Computed values

GdNbO4 (space group C2/c) / DFT (r2SCAN) / −ΔE_rxn with Si(s): 1.03 eV per Si atom / weight gain in the first step of silicon uptake: 16.5 %
O5 Pa2 (space group #46) / r2SCAN+rVV10 / magnetization M: 0.0 μB/atom
Cu4 Mg1 Zr3 (space group #229) / DFT (PBE) / magnetization M: 0.0 μB/atom
C15 ScAl2 / DFT (r2SCAN) / compression modulus: 95 GPa
Au1 Li1 O2 (space group #71) / r2SCAN+rVV10 / calculated band-gap energy: 1.8 eV
Gd1 H1 O1 (space group #62) / DFT (PBE) / calculated band-gap energy: 2.3 eV
Ag1 Bi1 P2 S6 (space group #2) / hybrid DFT (HSE06) / calculated minimum direct band gap: 2.15 eV [experimental value: band gap 1.7 eV (powder, 295 K, diffuse reflectance)]
Br5 Li4 Tl1 (space group #87) / r2SCAN+rVV10 / magnetization M: 0.0 μB/atom
Rb3Cr4F12 (space group R-3m) / r2SCAN+U / crystallographic density D_x: 4.07 g/cm3
Ag1 Cd1 Se2 Tl1 (space group #26) / r2SCAN+rVV10 / compression modulus: 36 GPa
Cu3 Na1 O4 (space group #223), compare: mixture / DFT (PBEsol) / PBEsol equilibrium volume: 9.82 Å3/atom / PBEsol formation energy: -0.810 eV/atom / maximum local magnetic moment (PBEsol): 0.00 μB
Mn1 N1 Zr2 (space group #63) / r2SCAN+rVV10 / magnetization M: 0.9 μB/atom
Y3NiZn3Si2 (space group P-62m) / DFT (r2SCAN) / enthalpy of formation: -0.6 eV/atom
Ca1 O3 Tc1 (space group #221) / DFT (r2SCAN) / volume: 12 Å3/atom [experimental value: Ca1 O3 Tc1 (Pnma): volume 11.56 Å³/atom (293 K, diffraction)]
Ba2 Cu4 La2 O9 (space group #38) / DFT (r2SCAN) / enthalpy of formation: -2.1 eV/atom
Cl6 Cr1 W1 (space group #10) / r2SCAN+U / magnetization M: 0.0 μB/atom